First-principles data

Within rev-vdW-DF2, Ti4CN in I-4m2 (+1% biaxial strain in the (001) plane) is found to have a near-Fermi-level density of states (DOS, window half-width ≈ 0.2 eV) of 0.549 states/eV per atom. Within r2SCAN, a sheet of PtTaS3Se (+1% biaxial strain in its plane) is found to have a near-Fermi-level density of states (DOS, window half-width ≈ 0.2 eV) of 0.620 states/eV per atom. Within WC, ordered Nb0.5Ta0.5Co in P4/mmm, No. 123 (remark: doubtful) is found to have a near-Fermi-level density of states (DOS, window half-width ≈ 0.2 eV) of 0.956 states/eV per atom and a spin polarisation of the electronic states near the Fermi level of 4.59 %. VLi4O4 in I-4, No. 82 was studied in PBE, where its near-Fermi-level density of states (DOS, window half-width ≈ 0.2 eV) equals 0.461 states/eV per atom, its spin polarisation of the electronic states near the Fermi level equals 99.82 % and its maximum local spin moment equals 0.679 Bohr magnetons. Within PBEsol, CrNbMoN3 in Imm2, No. 44 is found to have a near-Fermi-level density of states (DOS, window half-width ≈ 0.2 eV) of 0.459 states/eV per atom, a spin polarisation of the electronic states near the Fermi level of 26.96 % and a maximum local spin moment of 2.490 Bohr magnetons. Within PBEsol, NiMn3N in P4/mmm, No. 123 (-0.5% uniaxial strain along [110]) is found to have a near-Fermi-level density of states (DOS, window half-width ≈ 0.2 eV) of 0.942 states/eV per atom, a spin polarisation of the electronic states near the Fermi level of 48.18 %, a maximum local spin moment of 2.725 Bohr magnetons and an elastic strain energy of 0.323 meV atom⁻¹. W2HfSi6 in C2/m, No. 12 was studied in LDA, where its near-Fermi-level density of states (DOS, window half-width ≈ 0.2 eV) equals 0.223 states/eV per atom. ordered Ta0.8Nb0.2C in R-3m, No. 166 (+3% biaxial strain in the (0001) plane) was studied in LDA, where its near-Fermi-level density of states (DOS, window half-width ≈ 0.2 eV) equals 0.365 states/eV per atom, its elastic strain energy equals 37.19 meV atom⁻¹ and its average in-plane stress (σxx + σyy)/2 (tensile > 0) equals 17.84 GPa. Within TPSS, MoNb in Cmmm, No. 65 (+0.75% shear strain between [010] and [100]) is found to have a near-Fermi-level density of states (DOS, window half-width ≈ 0.2 eV) of 0.637 states/eV per atom and a Fermi-surface average of vF of 7.482 10⁵ m/s. Experiment gives Sc (P63/mmc) a shear modulus of 29.1 GPa (CRC handbook value) and a Young's modulus of 75.5 GPa (296 K, low reliability). Sc in Fm-3m, No. 225 was studied in PBEsol, where its near-Fermi-level density of states (DOS, window half-width ≈ 0.2 eV) equals 1.840 states/eV per atom, its Fermi-surface average of vF equals 2.701 10⁵ m/s, its arithmetic mean of the Voigt and Reuss shear moduli equals 25.14 GPa, its isotropic Young's modulus in the Voigt–Reuss–Hill (VRH) scheme equals 65.31 GPa, its C11 equals 74.27 GPa and its C12 equals 44.09 GPa. Within PBE, Mg2PtPd in Fm-3m (-0.5% uniaxial strain along [111]) is found to have a near-Fermi-level density of states (DOS, window half-width ≈ 0.2 eV) of 0.372 states/eV per atom, a Fermi-surface average of vF of 7.660 10⁵ m/s, an elastic strain energy of 0.236 meV atom⁻¹ and a uniaxial stress (+ tensile, − compressive) of -0.897 GPa. MnFeAl2Sn2 in P-4m2 (-2.4% biaxial strain in the (001) plane) was studied in LDA, where its near-Fermi-level density of states (DOS, window half-width ≈ 0.2 eV) equals 0.747 states/eV per atom, its spin polarisation of the electronic states near the Fermi level equals -55.41 % and its maximum local spin moment equals 1.917 Bohr magnetons.